Simulation summary

[PBEsol] ordered Fe7Al0.5Ga0.5 [Cmmm]: calculated band-gap energy = 0.00 eV
[PBEsol] TaCu [P2_1/m] (remark: doubtful: it relaxed to a cell whose proportions differ from the given one's by over 8%): electronic density of states near the Fermi level (within about 0.2 eV) = 0.677 states/eV per atom, average vF = 3.669 10⁵ m/s, Voigt–Reuss–Hill shear modulus = 58.87 GPa, Young's modulus (Voigt–Reuss–Hill average) = 160.3 GPa, Voigt-Reuss-Hill Poisson ratio ν_VRH = 0.361, aggregate compressional wave velocity VP = 4.409 km/s
[PBEsol] ScIr2Cd [Fm-3m] (remark: without LO-TO splitting): top zone-centre optical mode = 231 cm^-1
[rev-vdW-DF2] V2TeSe6 [P-31m], constrained to the Sn2TeSe6 lattice: electronic density of states near the Fermi level (within about 0.2 eV) = 1.105 states/eV per atom, spin polarization P close to the Fermi level = 89.55 %, max. atomic spin moment ms = 1.375 μB
[rMS-RPBEl] AuSe2Br6 [P-1], P = 1 GPa: calculated band-gap energy = 0.00 eV
[PBEsol] Mn2FeSi [P4/mmm]: enthalpy of formation = -0.30 eV atom⁻¹
[r2SCAN] CsCd4Bi3 [P4/mmm], +2.4% uniaxial strain along [110]: unit-cell parameter a = 4.876 Å, cell length c = 11.62 Å, crystallographic density Dx = 7.273 g cm⁻³, mean NN distance = 3.120 Å, smallest first-neighbour distance of cadmium = 2.970 Å, longest center-to-vertex distance in the Cd coordination polyhedron = 3.833 Å
[MACE-MPA-0 (machine-learned potential)] LiLuNiGe [F-43m]: aggregate compressional wave velocity VP = 4.686 km/s, aggregate shear-wave velocity VS = 2.713 km/s, elastic-constant Debye temperature TD = 363.3 K
[GFN1-xTB (tight binding)] HfSi5N8 [I-4] (remark: without LO-TO splitting): top zone-centre optical mode = 855 cm^-1
[DD-RSH-CAM] C5H5BO4 [P2_1/c], under biaxial strain of -2.4% in the (001) plane: calculated band-gap energy = 5.02 eV
[rVV10] Mo2VReS8 [Imm2]: B0 = 57 GPa
[r2SCAN] GaAl4P4Bi [R3m]: cell volume per atom = 22.4 Å³/atom
[r2SCAN+rVV10] Ga2Se3 [Pnma], on the lattice of Sb2Se3: strong optical absorption onset E_onset at 10 μm⁻¹ = 2.248 eV, 589 nm reflectivity = 27.96 %, real refractive index (589 nm) = 3.200, Im(ñ) at 589 nm = 0.357 [lab value: unstrained Ga2Se3 (F-43m): refractive index 2.7 (Wemple-DiDomenico fit to the index from reflectance below the gap)]
[HSE06] MgIn7La4Pt2Li2 [P1]: electronic density of states near the Fermi level (within about 0.4 eV) = 0.513 states/eV per atom
[r2SCAN+rVV10] Hf2CrNi [P4/mmm] (remark: doubtful: it includes the strain energy of another functional's geometry): enthalpy of formation = -0.15 eV atom⁻¹
[PET-OMat-S (machine-learned potential)] LuScSi2 [Amm2]: lowest zone-center optical phonon frequency (negative if imaginary) = 150.0 cm^-1